{"formula": "TiCuSn", "sg": "P6₃mc, No. 186", "xc": "r2SCAN+rVV10", "average volume per atom [Å³ per atom]": 17}
{"formula": "NbO", "sg": "Pm3̄m, No. 221", "observed": "volume = 12.44 Å³/atom (diffraction)", "xc": "r²SCAN", "average volume per atom [Å³ per atom]": 12}
{"formula": "SrLaGaSnO₆", "sg": "P2₁, No. 4", "case": "wavelength: 248, thickness: 2000, diameter: 50, bias: 3, gap: HSE06, bands: semilocal", "xc": "AMSET (on r2SCAN's bands)", "photodiode electron mobility μn [cm2/V·s]": 75.6, "hole drift mobility in the photodiode [cm2/V·s]": 5.3}
{"formula": "Ag₂AuGe₂Si₃P₆", "sg": "Cm, No. 8", "case": "(111) slab", "xc": "r²SCAN", "remark": "perhaps lowered by a distortion", "surface formation energy [J/m^2]": 1.0}
{"formula": "MgCu2-type PrOs₂", "case": "(311) slab", "xc": "r²SCAN", "workfunction [eV]": 3.4}
{"formula": "zinc-blende MgSe", "case": "temperature: 300", "xc": "Boltzmann equation in r2SCAN", "mean κ_lat at T = 300 K obtained by solving the phonon Boltzmann equation with r2SCAN force constants [W m⁻¹ K⁻¹]": 26.88, "lattice thermal conductivity along the least conductive direction at 300 K (r2SCAN) [W m⁻¹ K⁻¹]": 26.9, "ratio of maximum to minimum directional lattice thermal conductivity at 300 K from the Boltzmann transport equation with the r2SCAN functional": 1.00, "r2SCAN Boltzmann-equation mean phonon linewidth relative to frequency at 300 K [%]": 0.74, "fraction of the phonon thermal conductivity carried by interband tunneling at 300 K (r2SCAN BTE) [%]": 0.65}
{"formula": "AuInGa", "sg": "R3̄m, No. 166", "xc": "r²SCAN", "total magnetic moment per atom [μB/atom]": 0.0}
{"formula": "MoSi₂", "sg": "P6₃/mmc, No. 194", "xc": "r2SCAN+D4", "total magnetic moment per atom [μB/atom]": 0.0}
{"formula": "PbLa3TbSi3O13", "sg": "P63", "xc": "HSE", "remark": "4f levels left out", "calculated direct gap Eg^dir [eV]": 6.07}
{"formula": "Ti5O4N3", "sg": "C2/m", "xc": "r2SCAN, for the best-conducting or the mean polarisation", "remark": "above a zero of ε1 at 2.04 eV that is too damped to count", "lowest plasmon energy (best-conducting or mean polarization) [eV]": 12.60}
{"formula": "delafossite AgRhO2", "sg": "R-3m", "xc": "GGA-PBEsol", "calculated density [g cm⁻³]": 8.06, "energy relative to competing phases [meV per atom]": 94}
{"formula": "AlNbO3", "sg": "P-6m2", "xc": "r²SCAN", "incompressibility [GPa]": 250}
{"formula": "BeCdSi2P4", "sg": "I-4", "case": "temperature: 300", "xc": "Boltzmann equation in r2SCAN", "average κL (r2SCAN, 300 K) [W m⁻¹ K⁻¹]": 20.4, "worst-direction phonon thermal conductivity kph at 300 K (Boltzmann transport, r2SCAN) [W m⁻¹ K⁻¹]": 19.66, "ratio of maximum to minimum directional lattice thermal conductivity at 300 K from the Boltzmann transport equation with the r2SCAN functional": 1.05, "r2SCAN Boltzmann-equation mean phonon linewidth relative to frequency at 300 K [%]": 0.43, "fraction of the phonon thermal conductivity carried by interband tunneling at 300 K (r2SCAN BTE) [%]": 0.34}
{"formula": "Fe3CoNi4", "sg": "P4/mmm", "xc": "r²SCAN", "average volume per atom [Å³ per atom]": 11}
{"formula": "4H-SnS₂", "observed": "band gap = 2.22 eV (4-layer polytype, optical absorption); SnS2 (CdI2 type (C6), P-3m1): smallest direct gap = 2.88 eV (direct transition, optical absorption); SnS2 (α): density = 4.5 g/cm³", "xc": "HSE06+D3", "calculated direct gap Eg^dir [eV]": 2.37, "calculated SOC-corrected band gap [eV]": 2.00, "calculated density [g cm⁻³]": 4.64, "energy relative to competing phases [meV per atom]": -81}
{"formula": "Cu2MoO4", "sg": "P2/c", "case": "temperature: 900, bands: hse06, doping: 19", "xc": "Boltzmann transport at a constant relaxation time (r2SCAN's bands fitted to HSE06's, with spin-orbit coupling)", "thermopower at n = 10¹⁹ cm⁻³ and T = 900 K within the constant scattering time approximation [μV K⁻¹]": -622, "m*_cond (10¹⁹ electrons/cm³, 900 K) [m₀]": 3.55, "Fermi surface complexity factor at an electron concentration of 10¹⁹ cm⁻³ and 900 K": 1.3, "peak thermoelectric power factor (PF) for electrons at 900 K with a constant relaxation time of 10 fs [μW/(cm K²)]": 37.9, "n-type PF_max (best axis, 900 K, τ = 10 fs) [μW/(cm K²)]": 52.4, "peak σS² along the most favorable axis relative to σS² along the least favorable axis at equal n-type doping (900 K)": 2.1}